compound & space group & case & method & calculated minimum direct band gap [eV] & experiment \\
\hline
rhombohedral PbSnSTe (11-20) & R3m, rhombohedral & film 4.4 angstroms in thickness & HSE06@PBE & 1.923 & - \\
orthorhombic GeSi$_5$ & Imm2, orthorhombic & - & LDA & 0.956 & - \\
cubic SrH$_2$ (110) & Fm-3m, cubic & film 8.3 angstroms in thickness & HSE06 & 2.607 & - \\
tetragonal AlB$_2$N$_3$ & I-4m2, tetragonal & - & HSE06@PBE & 5.016 & - \\
B1 PbS (001) & - & film 15.0 angstroms in thickness & HSEsol & 1.271 & bulk PbS (rocksalt, Fm-3m): smallest direct gap 0.41 eV (300 K) \\
monoclinic BiSbS$_3$ & Cm, monoclinic & two-dimensional (2D) nanosheet, 2-layer & r2SCAN+D3(BJ) & 1.283 & - \\
orthorhombic-II ZrO$_2$ (001) & - & film 6.5 angstroms in thickness & PBE0@PBE & 6.452 & bulk ZrO2 (monoclinic, P21/c): smallest direct gap 5.3 eV (electron energy loss spectroscopy) \\
trigonal ordered GaP$_{0.5}$Sb$_{0.5}$ (11-20) & P3m1, trigonal & film 6.2 angstroms in thickness & PBE+D3 & 0.865 & - \\
trigonal B$_2$NP (11-20) & P3m1, trigonal & film 10.1 angstroms in thickness & PBEsol & 0.735 & - \\
hexagonal InTe & P6$_3$/mmc, hexagonal & two-dimensional (2D) nanosheet, 2-layer & r2SCAN+D3(BJ) & 1.471 & InTe (P63/mmc): band gap 1.8 eV (film, 2 layers, scanning tunnelling spectroscopy) \\
Al2O3 & R-3 & (11-20) surface, 4.8 Å film & HSE06@PBE & 5.305 & bulk Al2O3 (α (sapphire), R-3c): band gap 8.8 eV \\
rutile TiO$_2$ (110) & P4$_2$/mnm, tetragonal & film 6.5 angstroms in thickness & PBEsol & 2.392 & bulk TiO2 (rutile, P42/mnm): smallest direct gap 3.2 eV \\
orthorhombic Ga$_2$AlAsSb$_2$ (010) & Imm2, orthorhombic & film 8.5 angstroms in thickness & LAK & 1.188 & - \\
zinc blende SiC (110) & - & slab thickness 6.2 Å, H-passivated & GLLB-SC & 4.136 & bulk SiC (3C, F-43m): smallest direct gap 6.0 eV (298 K) \\
ZrGeO4 & Cmmm & (010) surface, 13.4 Å film & PBE & 1.194 & - \\
orthorhombic Cd$_2$ZnTe$_3$ (010) & Imm2, orthorhombic & film 20.2 angstroms in thickness & HSE06@PBE & 1.902 & - \\
ZrSiO4 & F-43m & (110) surface, 5.8 Å film & HSE06@PBE & 3.052 & - \\
tetragonal SrHBr (100) & P4/nmm, tetragonal & film 6.3 angstroms in thickness & HSE06@PBE & 4.764 & - \\
gamma-GaSe & - & two-dimensional (2D) nanosheet, 2-layer & r2SCAN+D3(BJ) & 2.080 & GaSe (R3m): band gap 3.5 eV (film, doped, 1 layer, 77 K, Scanning tunnelling spectroscopy) \\
monoclinic Bi$_3$SbTe$_6$ & Cm, monoclinic & two-dimensional (2D) nanosheet, 1-layer slab & rVV10 & 1.116 & - \\
orthorhombic Cu$_3$BrI$_2$ & Imm2, orthorhombic & - & HSE06 & 2.405 & - \\
CuPt-ordered In$_{0.5}$Ga$_{0.5}$P (11-20) & - & film 4.0 angstroms in thickness & rSCAN & 2.356 & bulk In0.5Ga0.5P (CuPt-ordered, R3m): band gap 1.8 eV (298 K, approximate, spontaneously ordered sample) \\
rhombohedral GaAlAsSb & R3m, rhombohedral & - & HSE06@PBE & 0.822 & - \\
monoclinic Al$_8$Te$_2$Se$_3$S$_3$ & Cm, monoclinic & two-dimensional (2D) nanosheet, 1-layer slab & SCAN & 1.669 & - \\